Computed values

cobalt(III) chloride [C2/m, no. 12], atomically thin sheet, 1L nanosheet
functional: HLE17
ionization potential: 9.00 eV

Bi₂S₂Se [Immm, no. 71], (010) surface plane, t_film = 8.3 Å
functional: PBEsol
ionization potential: 5.34 eV

TiO2 [Pnma], (001) surface, 4.5 Å film
functional: PBEsol
ionization potential: 6.43 eV
measured: TiO2 (P42/mnm): ionisation energy 7.36 eV (single crystal, (001) face, photoelectron spectroscopy)

Sn₂PtS₅Se, neutral vacant S site (site 3 of 5) in a sheet, 27-atom simulation cell
functional: PBEsol
remark: doubtful
ionization potential: 5.34 eV

zirconium tin sulfide ZrSnS₄ [P2₁/m, no. 11], atomically thin sheet, number of layers: 2
functional: LDA
ionization potential: 6.75 eV

In2Te [C2/m], (110) surface, 8.2 Å film
functional: HSE06
ionization potential: 4.57 eV

CdCl2 [R-3m], sheet, 5 layers
functional: rev-vdW-DF2
ionization potential: 8.06 eV

PbClBr [Pnma], (010) surface, 9.1 Å film
functional: PBEsol
ionization potential: 6.82 eV

magnesium copper arsenide MgCuAs [P3m1, no. 156], (112̄0) surface plane, t_film = 8.2 Å
functional: r²SCAN
ionization potential: 4.46 eV

HfSn₃S₄Se₄ [Cm, no. 8], atomically thin sheet, 1L nanosheet
functional: r²SCAN+rVV10+SOC
ionization potential: 6.44 eV

TaSe₂H [R3m, no. 160], atomically thin sheet, number of layers: 3
functional: r²SCAN+D3(BJ)
remark: doubtful
ionization potential: 5.81 eV

rubidium copper oxide RbCuO₂ [Cmcm, no. 63], (100) surface plane, t_film = 7.3 Å
functional: HISS
ionization potential: 5.55 eV

B₄CO₄ [I4̄, no. 82], (110) surface plane, t_film = 16.1 Å
functional: r²SCAN
ionization potential: 7.22 eV

RbAgH₂Br₄ [I222, no. 23], (010) surface plane, t_film = 12.1 Å
functional: r²SCAN
ionization potential: 6.08 eV

gallium aluminum selenide GaAlSe₃, neutral Al on the Ga site in a sheet, 60-atom simulation cell
functional: r²SCAN
ionization potential: 6.46 eV

SnGeO₃ [P2₁/c, no. 14], atomically thin sheet, number of layers: 2
functional: r²SCAN
ionization potential: 6.10 eV